Calculated properties

Within HISS, scheelite LaNbO4 (+1.6% biaxial strain in the (001) plane, other dimensions held) is found to have a calculated band-gap energy of 6.71 eV. Experiment gives unstrained LaNbO4 (monoclinic fergusonite, C2/c) a band gap of 4.35 eV (powder, UV-vis diffuse reflectance).
Within PBEsol+DMFT, NiCN2 in No. 166 is found to have a calculated band-gap energy of 2.77 eV.
Within HSE06 hybrid DFT, GeSc2Te4 in No. 166 (+1% biaxial strain in the (0001) plane) is found to have a calculated band-gap energy of 1.30 eV.
Within GW (G0W0 from HSE06), MgZnO2 in P4/nmm (4 + 4 superlattice) is found to have a calculated band-gap energy of 4.27 eV. As measured, Mg0.5Zn0.5O (alloy) has a band gap of 4.5 eV (film).
AgBiOTe in No. 129 was studied in r2SCAN meta-GGA, where its calculated band-gap energy equals 0.34 eV.
Al2In2PAsSb2 in No. 42 (+2% uniaxial strain along [100]) was studied in DFT (PBEsol), where its calculated band-gap energy equals 0.38 eV.
Mg2SbN in No. 166 (on the lattice of Mg2BiN) was studied in DFT (PBEsol), where its calculated band-gap energy equals 0.00 eV.
Within evGW0@r2SCAN, Na2ZnSiTe4 in No. 82 is found to have a calculated band-gap energy of 2.92 eV.
lithium magnesium arsenide (LiMgAs) in No. 216 was studied in DD-RSH-CAM, where its calculated band-gap energy equals 2.12 eV.
Within r2SCAN-L, Au2S2IBr in P1 is found to have a calculated band-gap energy of 0.46 eV.
AuBGeO4 in No. 82 (on the lattice of AgBGeO4) was studied in r2SCAN0, where its calculated band-gap energy equals 3.01 eV.
Within SCAN+rVV10, TiMoS2Te2 in P3m1 (+4.5% shear strain between [11-20] and [0001]) is found to have a calculated band-gap energy of 0.00 eV.
ZrPt2Se5Te in No. 8 was studied in DFT-LDA, where its calculated band-gap energy equals 0.31 eV.
Within evGW0@r2SCAN, silver zinc aluminum sulfide (AgZnAlS3) in No. 8 (on the lattice of AgZnGaS3) is found to have a calculated band-gap energy of 2.77 eV.
Within TASK, Ge2SeTe in R3m is found to have a calculated band-gap energy of 0.61 eV.
Within HSE06 hybrid DFT, zincblende BeS (+2% uniaxial strain along [001]) is found to have a calculated band-gap energy of 4.06 eV. Experiment gives unstrained BeS (F-43m) a band gap of 5.5 eV.